DFT results

According to PBE+D3(BJ), CdTeMoO$_{6}$ in P$\bar{4}$2$_{1}$m, tetragonal (ε$_{biax}$ = +1.2% in the (001) plane) has a static dielectric constant of 30.1.

According to r2SCAN+rVV10, TiS2 in P-3m1 (+3% biaxial strain in the (0001) plane, other dimensions held) has a lowest optical phonon at the zone centre (negative if imaginary) of 127.7 cm⁻¹.

According to DFT (PBEsol), cadmium lead sulfide (CdPbS$_{2}$) in R3m, rhombohedral (cell parameters taken from CdHgS$_{2}$) has a calculated band gap of 0.66 eV.

According to DFT (PBEsol), FeNi3B4 in Cm (+2.25% shear strain between [010] and [001]) has a magnetic moment of 0.05 μB/atom.

At the GFN1-xTB (tight binding) level, cobalt palladium silicide (Co$_{3}$PdSi$_{4}$) in R3, rhombohedral (ε$_{biax}$ = +2% in the (10$\bar{1}$0) plane) shows a volume of 12.5 Å³/atom.

At the DFT (PBEsol) level, Ni4In in P-6m2 (on the lattice of Cu4In) shows a density of states within about 0.2 eV of the Fermi level of 1.698 states/eV per atom, a spin polarisation near the Fermi level of -68.70 % and a largest spin moment on one atom of 0.761 μB.

At the DFT (PBE) level, EuBi$_{2}$O$_{4}$Br in P4/mmm, tetragonal (ε$_{biax}$ = -1.2% in the (001) plane) shows a magnetic moment of 0.75 μB/atom.

According to MS2, scandium aluminum antimonide (ScAl$_{2}$Sb$_{3}$) in P$\bar{6}$m2, hexagonal has a density of states within about 0.2 eV of the Fermi level of 0.422 states/eV per atom.

At the DFT (LDA) level, zirconium diselenide in P4$_{2}$/nmc, tetragonal shows a calculated smallest direct gap of 0.396 eV. Experiment gives ZrSe2 (P-3m1) a smallest direct gap of 1.61 eV.

According to RPBE, LaScFe$_{4}$ intermetallic in F$\bar{4}$3m, cubic (+3% uniaxial deformation along [001]) has a density of states within about 0.2 eV of the Fermi level of 0.949 states/eV per atom, a spin polarisation near the Fermi level of -45.93 % and a largest spin moment on one atom of 2.137 μB.

At the DFT (PBEsol) level, calcium magnesium osmium oxide (Ca$_{2}$MgOsO$_{6}$) in Fm$\bar{3}$m, cubic shows a magnetic moment of 0.14 μB/atom.

According to PET-OMat-S (machine-learned potential), CePd2Si2 in I4/mmm (-2.4% biaxial strain in the (001) plane) has an energy relative to the unstrained cell of 8.945 meV/atom and a mean in-plane stress, positive in tension of -3.512 GPa.

According to DFT (PBE), a two-dimensional crystal of ordered ReS1.5Se0.5 (remark: doubtful) has a work function of 4.26 eV.

According to DFT (PBEsol), ordered Sn$_{0.25}$Ge$_{0.5}$Si$_{0.25}$O$_{2}$ in Pm, monoclinic (-3% uniaxial deformation along [010]) has a longest distance from Si to its first shell of neighbours of 1.829 Å and a mean transverse strain of 1.027 %.

According to DFT (PBEsol), YFe$_{3}$ intermetallic in R$\bar{3}$m, rhombohedral (ε$_{biax}$ = +2% in the (0001) plane) has a lattice constant a of 5.081 Å, a lattice constant c of 23.50 Å, a density of 7.295 g/cm³, a mean distance to the nearest neighbour of 2.534 Å, a shortest distance from Y to its first shell of neighbours of 2.918 Å and a longest distance from Y to its first shell of neighbours of 3.337 Å. When unstrained YFe3 (PuNi3 type, R-3m) is measured, a = 5.133, c = 24.6 Å.

At the PBE+U level, ordered Mg$_{0.25}$Zn$_{0.75}$O in Pmm2, orthorhombic shows a calculated band gap of 2.12 eV. In experiments on Mg0.25Zn0.75O (alloy, wurtzite, P63mc), the band gap is 3.8 eV (film, 300 K, optical absorption).